First-principles data

As measured, ThNiSn (F-43m) has a volume of 23.35 Å³/atom (diffraction).
Q: What does PBEsol give for ThNiSn [F-43m] (compare: elements)?
A: The PBEsol equilibrium volume is 22.86 A^3/atom and the E_form at the PBEsol level is -0.689 eV per atom.

Q: What does r2SCAN+rVV10 give for Fr2Ac3SbPo4 [R-3m]?
A: The ρ_calc is 7.40 g/cm3 and the decomposition energy (negative if stable) is 3 meV atom⁻¹.

In experiments on CsBi2CuS4 (Cmc21), the volume is 26.35 Å³/atom (diffraction).
Q: What does PBE give for CsBi2CuS4 (cesium bismuth copper sulfide) [Cmc21]?
A: The volume is 28 A^3/atom.

Q: What does PBE give for Mo9P (molybdenum phosphide) [I4/mmm]?
A: The net spin moment is 0.0 μ_B/atom.

Task: estimate the HSE06 result for SmErCl6 (samarium erbium chloride) [P-6] (remark: 4f levels left out).
Answer: calculated band gap 5.3 eV

Task: estimate the r2SCAN+U result for La2MgFeO6 [C2/m].
Answer: net spin moment 0.0 μ_B/atom

Q: What does r2SCAN give for K2AlF5·H2O [Cmcm]?
A: The net spin moment is 0.0 μ_B/atom.

In the lab, RbOH (P21/m) shows a formation enthalpy of -418.2 kJ/mol (298.15 K).
Task: estimate the r2SCAN result for RbOH [P31].
Answer: E_f -1.4 eV per atom

Task: estimate the r2SCAN+rVV10 result for Cs2CuHg2O4 (cesium copper mercury oxide) [C2/c].
Answer: calculated band gap 1.2 eV

Q: What does r2SCAN give for Mn2O6Se [C2]?
A: The mean linear thermal expansion coefficient at 300 K within the full quasi-harmonic approximation (r2SCAN) is 10.6 ×10⁻⁶ K⁻¹ and the r2SCAN phonon-mode CTE compensation ratio −α_neg/α_pos at 300 K is 6 %.

Task: estimate the r2SCAN+U result for RbFeF4 (rubidium iron fluoride) [Pbcn].
Answer: net spin moment 0.0 μ_B/atom

Task: estimate the r2SCAN+rVV10 result for KBiCu2O4 (potassium bismuth copper oxide) [P4/mmm].
Answer: net spin moment 0.0 μ_B/atom